Calculated properties

BaLaFeSnO₆ (Pc) (FM state) was studied in DFT-PBEsol, where its largest spin moment on one atom equals 3.862 μB.
SrCaS₂O₈ (R-3) (uniaxial strain ∥ [0001]: +1.6%) was studied in DFT-HSE06, where its mean transverse strain equals -0.420 %.
Within optB88-vdW, InPS (C2/m) is found to have a volume of 26.1 Å³ per atom.
Within rVV10, C₂H₅O₃Re (P2₁/c) is found to have a calculated band gap of 3.57 eV.
Experiment gives C6H8O4 (P1) a volume of 9.21 Å³/atom (293 K, diffraction). C₆H₈O₄ (P1) was studied in rVV10, where its volume equals 8.7 Å³ per atom.
CuVO₃ (Im-3) (-3% equibiaxial strain in (001)) was studied in SevenNet-l3i5 (machine-learned potential), where its volume equals 9.7 Å³ per atom.
Within DFT-r2SCAN, La₃Ag₃Si₂Ge (P-62m) is found to have a formation energy of -0.61 eV per atom.
Within rev-vdW-DF2, Ga₄Al₄Se₇S (P3m1) is found to have a calculated band gap of 1.07 eV.
Within LAK, YBiC₃N₆ (Cm) is found to have an onset of strong absorption (10 per μm) of 3.048 eV, a reflectance at 589 nm of 18.91 %, a refractive index at 589 nm of 2.539, an extinction coefficient at 589 nm of 0.000, a refractive index at 193 nm of 1.990 and an extinction coefficient at 193 nm of 1.187.
Within DFT-HSE06, Cd4HgTe2Se3 (Cm) (+3% biaxial strain in the (100) plane, other dimensions held) is found to have a calculated smallest direct gap of 0.417 eV.
Mg₄MnCd₃S₄Te₄ (Cm) (uniaxial strain ∥ [010]: +1.5%) was studied in PBEsol+DMFT, where its largest lasting moment of a d shell in the paramagnet equals 4.826 μB and its largest instantaneous moment of a d shell equals 4.844 μB.
L12 CrPt3 (Pm-3m) was studied in PBEsol+DMFT, where its largest lasting moment of a d shell in the paramagnet equals 3.532 μB and its largest instantaneous moment of a d shell equals 3.772 μB.
WCo₄Rh₄ (Cm) ((100) plane strained biaxially by +2%, remaining dimensions unchanged) was studied in DFT-PBEsol, where its mean distance to the nearest neighbour equals 2.583 Å, its shortest distance from Rh to its first shell of neighbours equals 2.579 Å and its longest distance from Rh to its first shell of neighbours equals 2.723 Å.
Hf₃Cr₂C₂N₃ (R3m) (lattice fixed to that of Ti₃Cr₂C₂N₃) was studied in DFT-r2SCAN, where its magnetic moment equals 0.41 μB per atom.
Within vdW-DF-cx, PoSbBr (P3m1) (remark: doubtful: the gap is so narrow that the bands may be inverted) is found to have a hole mass (harmonic mean over directions) of 0.103 m_e.
Within MACE-MPA-0 (machine-learned potential), Nb₁₀Mo (C2/m) is found to have a formation energy of -0.02 eV per atom.